## NaLiPbO3 in C2/c
r²SCAN results
heat of formation: -1.51 eV atom⁻¹

## CoF3 in Cmmm
r²SCAN+U fit to orders results
magnon band width W_mag (fit to spin configurations): 114 meV
Curie-Weiss temperature from energy mapping: -1000 K
magnon velocity from energy mapping: 38.2 km/s
Néel temperature in the mean-field approximation from a fit to the energies of magnetic configurations: 888 K

## neodymium osmium boride (NdOs4B4) in P4_2/n
GGA-PBE results
remark: 4f moments left out
net magnetization: 0.00 μB/atom

## KMg4As3 in P4/mmm
HSE results
computed smallest direct gap: 1.82 eV

## hafnium zirconium oxide (Hf2ZrO6) in P-31m
r²SCAN+D4 results
net magnetization: 0.00 μB/atom

## NiFeO(AsO4) in C2/c
HSE results
largest site-resolved magnetic moment: 4.02 Bohr magnetons
saturation magnetisation μ_0M_s: 0.00 T
magnetic energy difference ΔE = E_other − E_FM (lowest-energy other order): -53 meV per magnetic atom

## monoclinic MnV2O6
r²SCAN+U results
remark: the magnetic order is undecided
net magnetization: 0.56 μB/atom

## LaOSe in Cmce
G0W0@r²SCAN (with r²SCAN's spin-orbit coupling added) results
computed E_g^dir (G0W0+SOC): 2.64 eV
computed difference between the direct and fundamental band gaps (G0W0+SOC): 0.93 eV

## NpTe in Fm-3m
r²SCAN+rVV10 results
bulk elastic modulus: 63 GPa
observed: bulk modulus 62 GPa

## lithium barium chloride (Li2BaCl4) in I-42m, compare: mixture
LDA results
computed LDA band gap: 4.46 eV

## lithium niobium selenide (Li3NbSe4) in P-43m
GGA-PBE results
bulk elastic modulus: 10 GPa

## cesium nickel telluride (CsNi2Te2) in I4/mmm
r²SCAN results
mean atomic volume: 26.6 A^3/atom

## Mg3Br4Cl2 in C2/c
HSE results
computed band gap: 5.89 eV

## cesium calcium chloride (Cs3Ca2Cl7) in I4/mmm
r²SCAN results
heat of formation: -2.56 eV atom⁻¹

## Ba6Pd intermetallic in P2_1/m
r²SCAN results
crystal density: 3.87 g cm⁻³
crystal binding energy relative to isolated atoms: 2.52 eV atom⁻¹
Fermi-level density of states: 0.77 per eV per atom

## Be2ZrSiN4 in I-42m
r²SCAN results
heat of formation: -1.30 eV atom⁻¹